CdCr3S4 [Pmn21] by HSE06 hybrid DFT -> computed E_gap 1.44 eV
ThTaN3 [Pnma] by B3LYP -> computed E_gap 1.93 eV
MnCo2Al3 [P-3m1] by r2SCAN meta-GGA -> computed E_gap 0.00 eV
Ag2HfTiO5 [P1] by r2SCAN meta-GGA -> computed E_gap 2.01 eV
V2SiSe5 [P-1] by r2SCAN+rVV10 -> computed E_gap 0.00 eV
Mg4MnBi2Te2 [P3m1] by r2SCAN+rVV10 -> computed E_gap 0.84 eV
RuPd3P5 [Cc] by r2SCAN+rVV10 -> computed E_gap 0.00 eV
AgBi2SbO6 [Pm] by r2SCAN+rVV10 -> computed E_gap 2.02 eV
Ca5Zr3Ge6SiTeO28 [P1] by DD-r2SCANH with spin-orbit coupling -> computed E_gap 5.38 eV
Na2NiAlO4 [Imma] by HSE06 hybrid DFT -> computed E_gap 2.10 eV
Ni2TeS [R3m] by r2SCAN+rVV10 -> computed E_gap 0.00 eV
Fe2GeO5 [Ima2] by HSE06 hybrid DFT -> computed E_gap 4.08 eV
Ga2Ge7 [P-6m2] by r2SCAN meta-GGA -> computed E_gap 0.00 eV
CaNiMoO4(O2) [P-1] by r2SCAN+U -> computed E_gap 1.48 eV
ZnAlN [P3m1] by r2SCAN meta-GGA -> computed E_gap 0.00 eV
Sc5C3As [C2/m] by r2SCAN meta-GGA -> computed E_gap 0.00 eV
Sc2I2Br [C2/m] by HSE06 hybrid DFT -> computed E_gap 0.84 eV
ZnBe2Se3 [Cmc21] by r2SCAN+rVV10 -> computed E_gap 3.42 eV
SrCaAu2As2 [Pmma] by r2SCAN+rVV10 -> computed E_gap 0.00 eV
MnFe11B6 [Fmm2] by r2SCAN meta-GGA -> computed E_gap 0.00 eV
CrRu4Ga2Al [P4/mmm] by r2SCAN meta-GGA -> computed E_gap 0.00 eV
Ba2Ag2PbBi2Te4 [P-3m1] by HSE06 with spin-orbit coupling -> computed E_gap 0.42 eV
Pb2OI2 [C2/m] by r2SCAN+rVV10 -> computed E_gap 2.37 eV
CuBS2 [Pmc21] by HSE06 hybrid DFT -> computed E_gap 2.29 eV; vs observed: CuBS2 (I-42d): band gap = 3.61 eV (powder, UV-Vis diffuse reflectance)